Calculated properties

DFT-PBE gives rock-salt CdS (Fm-3m, No. 225) a crystallographic density D_x of 5.786 g/cm³, an average nearest-neighbor distance ⟨d_NN⟩ of 2.747 Å, a lattice parameter a of 5.494 Å and a mean bond length between the Cd site and its 6 nearest neighbours of 2.747 Å. Experimentally, it has a = 5.464 Å (powder). Experimentally, CdS (hexagonal, P63mc) has a density of 4.8 g/cm³.

DFT-PBEsol predicts that In3GaNSb3 (Pmm2) has a crystallographic density D_x of 6.035 g/cm³, an average nearest-neighbor distance ⟨d_NN⟩ of 2.536 Å, a lattice parameter a of 4.218 Å, a unit cell dimension b of 4.280 Å, a c lattice constant of 12.09 Å and a mean bond length between the N site and its 4 nearest neighbours of 2.314 Å.

DFT-PBEsol gives WMnFe4 (P63mc, No. 186) a crystallographic density D_x of 11.29 g/cm³, an average nearest-neighbor distance ⟨d_NN⟩ of 2.383 Å, a lattice parameter a of 4.581 Å, a c lattice constant of 7.485 Å and a mean bond length between the W site and its 16 nearest neighbours of 2.716 Å.

DFT-PBEsol gives Au4C3 (R-3m, No. 166) a crystallographic density D_x of 13.85 g/cm³, an average nearest-neighbor distance ⟨d_NN⟩ of 2.097 Å, a lattice parameter a of 3.210 Å, a c lattice constant of 33.20 Å and a mean bond length between the Au site and its 4 nearest neighbours of 2.271 Å.

PBE+D3(BJ) gives SbVP2Cl2 (P-6m2, No. 187) a crystallographic density D_x of 3.890 g/cm³, an average nearest-neighbor distance ⟨d_NN⟩ of 2.587 Å, a lattice parameter a of 3.532 Å, a c lattice constant of 12.07 Å and a mean bond length between the Cl site and its 3 nearest neighbours of 2.879 Å.

DFT-PBEsol predicts that YMgAl (P-62m, No. 189) has a crystallographic density D_x of 3.402 g/cm³, an average nearest-neighbor distance ⟨d_NN⟩ of 2.913 Å, a lattice parameter a of 7.179 Å, a c lattice constant of 4.600 Å and an average distance from the Mg site to its first coordination shell of 2.983 Å.

DFT-PBE gives MgAuP (Pnma) a crystallographic density D_x of 7.782 g/cm³, an average nearest-neighbor distance ⟨d_NN⟩ of 2.540 Å, a lattice parameter a of 7.193 Å, a unit cell dimension b of 3.931 Å, a c lattice constant of 7.615 Å and a mean bond length between the Au site and its 4 nearest neighbours of 2.608 Å.

DFT-PBE gives CaLaSn2O6 (R32, No. 155) a crystallographic density D_x of 5.956 g/cm³, an average nearest-neighbor distance ⟨d_NN⟩ of 2.195 Å, a lattice parameter a of 5.889 Å, a c lattice constant of 14.27 Å and a mean bond length between the Ca site and its 3 nearest neighbours of 2.338 Å.

DFT-PBEsol gives In3GaP4 (P-43m, No. 215) (-1.2% uniaxial strain parallel to [110]) a crystallographic density D_x of 4.685 g/cm³, an average nearest-neighbor distance ⟨d_NN⟩ of 2.437 Å, a distance from phosphorus to the closest atom in its first coordination shell of 2.378 Å, a maximum first-shell bond length around phosphorus of 2.535 Å and a strain averaged over the two transverse directions of 0.324 %.

DFT-PBE predicts that HfVN2 (P4/mmm) (remark: not the ground state) has a crystallographic density D_x of 10.12 g/cm³, an average nearest-neighbor distance ⟨d_NN⟩ of 2.193 Å, a lattice parameter a of 3.101 Å, a c lattice constant of 4.393 Å and a mean bond length between the V site and its 6 nearest neighbours of 2.194 Å.

DFT-PBEsol gives ZrTi3N4 (Pm-3m, No. 221) (-2% uniaxial strain parallel to [001]) a crystallographic density D_x of 6.078 g/cm³, an average nearest-neighbor distance ⟨d_NN⟩ of 2.115 Å, a distance from titanium to the closest atom in its first coordination shell of 2.115 Å, a maximum first-shell bond length around titanium of 2.167 Å and a strain averaged over the two transverse directions of 0.418 %.

DFT-PBEsol gives HfTi2CN2 (P3m1, No. 156) a crystallographic density D_x of 8.475 g/cm³, an average nearest-neighbor distance ⟨d_NN⟩ of 2.152 Å, a lattice parameter a of 3.082 Å, a c lattice constant of 7.484 Å and a mean bond length between the Ti site and its 6 nearest neighbours of 2.147 Å.

DFT-PBEsol predicts that CaCu5 (P6/mmm, No. 191) has a crystallographic density D_x of 6.835 g/cm³, an average nearest-neighbor distance ⟨d_NN⟩ of 2.535 Å, a lattice parameter a of 5.022 Å, a c lattice constant of 3.980 Å and a mean bond length between the Ca site and its 18 nearest neighbours of 3.102 Å. When it is measured, a = 5.09 Å (hP6).

DFT (LDA) predicts that Fe4SnSi3 (R3, No. 146) has a crystallographic density D_x of 7.583 g/cm³, an average nearest-neighbor distance ⟨d_NN⟩ of 2.308 Å, a lattice parameter a of 6.343 Å, a c lattice constant of 8.040 Å and a mean bond length between the Sn site and its 13 nearest neighbours of 2.645 Å.

rev-vdW-DF2 predicts that TaSeTe (P-6m2, No. 187) has a crystallographic density D_x of 8.784 g/cm³, an average nearest-neighbor distance ⟨d_NN⟩ of 2.708 Å, a lattice parameter a of 3.542 Å, a c lattice constant of 13.48 Å and a mean bond length between the Ta site and its 6 nearest neighbours of 2.708 Å.

DFT-PBEsol gives Sc2Ga2AlN5 (R3m, No. 160) a crystallographic density D_x of 5.464 g/cm³, an average nearest-neighbor distance ⟨d_NN⟩ of 2.129 Å, a lattice parameter a of 3.057 Å, a c lattice constant of 36.76 Å and a mean bond length between the Ga site and its 6 nearest neighbours of 2.134 Å.